Calculated properties

| formula | space group | case | functional | remark | result | lab value |
|---|---|---|---|---|---|---|
| HfNb3O8 | Immm | - | DFT-PBEsol | - | density of electronic states g(E) within roughly 0.4 eV on either side of the Fermi level 0.533 states/eV per atom | - |
| GePb<sub>3</sub>C<sub>3</sub>Sn | P3m1 | 6 GPa | SCAN | - | calculated E<sub>gap</sub> 0.00 eV | - |
| Bi<sub>4</sub>PbTe<sub>7</sub> | P-3m1 | - | MACE-MPA-0 (machine-learned potential) | doubtful: it includes the strain energy of another functional's geometry | enthalpy of formation -0.29 eV/atom | formation enthalpy = -253 kJ/mol (298 K) |
| MgZnSe2 | R-3m | at 0.5 GPa | DFT (LDA) | doubtful | wavenumber of the lowest-lying optical phonon at the Brillouin zone centre (negative if imaginary) 45.90 cm^-1 | - |
| CaMg2As2 | P-3m1 | - | DFT-PBEsol | - | electron band mass 0.36 m0 | - |
| tungsten(VI) oxide (WO<sub>3</sub>) | Pbca | - | DFT (LDA) | - | enthalpy of formation -2.54 eV/atom | WO3 (P21/c): formation enthalpy = -842.9 kJ/mol |
| H<sub>2</sub>CdTiO<sub>4</sub> | Pm | - | DFT-PBEsol | - | average volume per atom 9.4 Å^3/atom | - |
| CeTl<sub>3</sub>F<sub>6</sub> | Fm-3m | 2 GPa | WC | - | density of electronic states g(E) within roughly 0.2 eV on either side of the Fermi level 0.951 states/eV per atom; spin polarization around the Fermi energy 77.24 %; largest single-site spin moment (m<sub>max</sub>) 0.633 μB | - |